{"compound": "C2H5F6N2As", "space_group": "P21/c", "method": "r2SCAN+D3(BJ)", "formation energy from the elements [eV atom⁻¹]": -1.21}
{"compound": "elpasolite Cs2NaInCl6", "method": "DFT-r2SCAN", "remark": "doubtful", "hole effective mass (harmonic mean over directions) [m0]": 1.708}
{"compound": "Nb3Mo13", "space_group": "Amm2", "system": "at 20 GPa", "method": "DFT-HSE06", "calculated band-gap energy [eV]": 0.00}
{"compound": "MgHg4Se2Te3", "space_group": "R3m", "method": "MACE-MPA-0 (machine-learned potential)", "formation energy from the elements [eV atom⁻¹]": -0.33}
{"compound": "K2HfHF5", "space_group": "Amm2", "system": "at 4 GPa", "method": "DFT (LDA)", "calculated band-gap energy [eV]": 4.96}
{"compound": "VPtSe4", "space_group": "C2/m", "method": "rev-vdW-DF2", "electronic DOS in a window of about ±0.2 eV centered on the Fermi energy [states/eV per atom]": 0.424, "spin polarization P close to the Fermi level [%]": 62.00, "maximum site-projected spin moment [μB]": 1.283}
{"compound": "Si2CN4", "space_group": "Aea2", "system": "-3% biaxial strain in the (010) plane", "method": "DFT-r2SCAN", "atomic volume [Å³/atom]": 12.5}
{"compound": "Ti4MoWNi2", "space_group": "P4/mmm", "method": "DFT-r2SCAN", "density ρ [g/cc]": 8.344, "mean distance to the closest neighbouring atom [Å]": 2.664, "lattice parameter a [Å]": 4.404, "c lattice constant [Å]": 6.040, "average of the 8 shortest interatomic distances from the W site [Å]": 2.682}
{"compound": "Ga4AlP2As3", "space_group": "Imm2", "system": "+1.2% biaxial strain in the (010) plane", "method": "DFT-PBEsol", "atomic volume [Å³/atom]": 22.1}
{"compound": "Fe5Cd", "space_group": "Cmmm", "system": "on the lattice of Fe5Zn", "method": "DFT-r2SCAN", "total magnetic moment per atom [Bohr magnetons per atom]": 2.09}
{"compound": "Al8As7Sb", "space_group": "R3", "method": "MACE-MPA-0+D3(BJ) (machine-learned potential)", "elastic stiffness constant C44 [GPa]": 32.73, "Poisson's ratio (Voigt–Reuss–Hill average)": 0.287, "theoretical Vickers hardness (Hv, empirical model) [GPa]": 5.171, "polycrystalline longitudinal elastic wave velocity vl [km s⁻¹]": 5.256, "transverse wave speed cT in a polycrystalline solid [km s⁻¹]": 2.874, "elastic Debye temperature θD [K]": 342.7}
{"compound": "Ti5Fe3", "space_group": "Cmmm", "method": "DFT (LDA)", "bulk modulus K [GPa]": 188}
{"compound": "Ga3Al4As6Sb", "space_group": "Imm2", "method": "DFT-r2SCAN", "average electron effective mass [m0]": 0.12}
{"compound": "SrCaAu2Ga2", "space_group": "P-3m1", "system": "-2% uniaxial strain along [0001]", "method": "rSCAN", "remark": "doubtful: the k-mesh, or the interpolation on it, may be too coarse", "electronic DOS in a window of about ±0.2 eV centered on the Fermi energy [states/eV per atom]": 0.526}
{"compound": "Mg4LaAl3", "space_group": "P4/mmm", "system": "on the lattice of Mg4LaGa3", "method": "PET-OMat-S (machine-learned potential)", "bulk modulus K [GPa]": 60}
{"compound": "YTaO4", "space_group": "P-4m2", "system": "at 7.5 GPa", "method": "DFT-r2SCAN", "remark": "doubtful", "average electron effective mass [m0]": 0.91}
{"compound": "V2CrRh9", "space_group": "P4/mmm", "method": "DFT-PBEsol", "remark": "without LO-TO splitting", "highest optical phonon frequency at Γ [cm⁻¹]": 258}
{"compound": "Sr2CoB2O6", "space_group": "C2/m", "method": "DFT-r2SCAN", "remark": "doubtful: it includes the strain energy of another functional's geometry", "formation energy from the elements [eV atom⁻¹]": -2.71}
{"compound": "Mg3ZnGe8O20", "space_group": "Pm", "method": "DFT-r2SCAN", "absorption edge at α = 10 μm⁻¹ [eV]": 4.927, "589 nm reflectivity [%]": 9.993, "589 nm refractive index": 1.925, "optical extinction coefficient at a wavelength of 589 nm": 0.000, "193 nm refractive index": 2.067, "optical extinction coefficient at a wavelength of 193 nm": 0.434}
{"compound": "MnPt7", "space_group": "Cmmm", "method": "DFT-PBEsol", "longest Pt–neighbour distance in the first coordination sphere [Å]": 2.843}
{"compound": "SiO2", "space_group": "P212121", "system": "+1% biaxial strain in the (001) plane, other dimensions held", "measured": "unstrained SiO2 (P42/mnm): optical gap 8.75 eV (single crystal, 290 K, optical absorption threshold)", "method": "DFT-PBEsol", "calculated direct gap Eg,dir [eV]": 5.538}
{"compound": "Sn4Se3Te", "system": "ultrathin sheet, +2.25% biaxial strain in its plane", "method": "DFT-r2SCAN", "electron affinity (EA) [eV]": 3.34}
{"compound": "Cs2SnO2", "space_group": "P-1", "method": "DFT-PBEsol", "calculated direct gap Eg,dir [eV]": 1.469}
{"compound": "NbCr6Mo", "space_group": "P4/mmm", "method": "mBEEF", "remark": "doubtful: it includes the strain energy of another functional's geometry", "formation energy from the elements [eV atom⁻¹]": 0.29}
{"compound": "Kr", "space_group": "Fm-3m", "system": "+3% biaxial strain in the (111) plane", "measured": "unstrained Kr (solid, Fm-3m): band gap 11.6 eV (single crystal)", "method": "PBEsol+D3(BJ)+SOC", "calculated direct gap Eg,dir [eV]": 6.950}
{"compound": "LiAlSe2", "space_group": "I-42d", "method": "SevenNet-0 (machine-learned potential)", "elastic stiffness constant C44 [GPa]": 27.21, "Poisson's ratio (Voigt–Reuss–Hill average)": 0.276, "polycrystalline longitudinal elastic wave velocity vl [km s⁻¹]": 4.240, "transverse wave speed cT in a polycrystalline solid [km s⁻¹]": 2.358, "elastic Debye temperature θD [K]": 271.1}
{"compound": "CoPd7", "space_group": "I4/mmm", "method": "DFT-PBEsol", "total magnetic moment per atom [Bohr magnetons per atom]": 0.53}
{"compound": "C10H10Au2Cl2N2S2", "space_group": "P-1", "method": "rVV10", "remark": "without LO-TO splitting", "highest optical phonon frequency at Γ [cm⁻¹]": 3385}
{"compound": "BeCdHgSe3", "space_group": "P3m1", "system": "-0.5% biaxial strain in the (0001) plane", "method": "DFT-HSE06", "average electron effective mass [m0]": 0.11}
{"compound": "Ba3NiO4", "space_group": "R-3c", "method": "rigid-ion Morse (force field)", "atomic volume [Å³/atom]": 18.9}
{"compound": "NbRu7", "space_group": "Fm-3m", "method": "GFN1-xTB (tight binding)", "polycrystalline longitudinal elastic wave velocity vl [km s⁻¹]": 5.895, "transverse wave speed cT in a polycrystalline solid [km s⁻¹]": 3.506, "elastic Debye temperature θD [K]": 475.8}
{"compound": "Cr5B3", "space_group": "I4/mcm", "system": "+1.5% biaxial strain in the (001) plane, other dimensions held", "method": "DFT (LDA)", "electronic DOS in a window of about ±0.4 eV centered on the Fermi energy [states/eV per atom]": 0.850}